Benchmark for Ba2GaSe4 (P21/c)

Band gap: calculated: r²SCAN+D3 1.33 eV; optB86b-vdW 0.95 eV; vdW-DF-cx 0.94 eV; r²SCAN+D4 1.34 eV; LAK 1.57 eV; PBE0 2.73 eV; r2SCAN 1.37 eV; r²SCAN0 2.89 eV; PBEsol 0.99 eV; HSEsol 1.91 eV; HSE06 1.91 eV; r²SCAN0, on the r²SCAN+rVV10 structure 2.77 eV; LDA 0.91 eV; PBE 1.09 eV | lab: 1.63 eV (UV/vis/NIR diffuse reflectance)